Simulation summary

Q: What does r2SCAN give for Pb3S2Cl2 (C2/m)?
A: The atomic volume is 32.2 A^3/atom.

Q: What does HISS give for CaNiCu2 (R3m)?
A: The atomic volume is 17.8 A^3/atom.

Q: What does r2SCAN give for AgMgZn4 (P-6)?
A: The atomic volume is 15.5 A^3/atom.

Q: What does r2SCAN give for Ba4Au (Pm-3m)?
A: The atomic volume is 56.7 A^3/atom.

Task: estimate the r2SCAN result for GaAl3NAs3 (P3m1).
Answer: atomic volume 19.4 A^3/atom

Task: estimate the BEEF-vdW result for BiSbSe2Te (P21/m).
Answer: atomic volume 33.4 A^3/atom

Q: What does PBEsol give for KBiSe2 (R3m) (at 6 GPa)?
A: The atomic volume is 26.4 A^3/atom.
Experiment gives KBiSe2 (R-3m) at ambient pressure a volume of 30.22 Å³/atom (298 K, diffraction).

Task: estimate the LDA result for BaIrNiCu (R3m).
Answer: atomic volume 19.9 A^3/atom

Q: What does LDA give for InGaS2 (R3m)?
A: The atomic volume is 22.7 A^3/atom.

Task: estimate the r2SCAN result for YNbGe (P4/nmm).
Answer: atomic volume 21.2 A^3/atom

Task: estimate the rVV10 result for Zr3Te2 (I4/mmm).
Answer: atomic volume 26.4 A^3/atom

Task: estimate the r2SCAN result for RbCsAg2Te2 (C2/m).
Answer: atomic volume 36.2 A^3/atom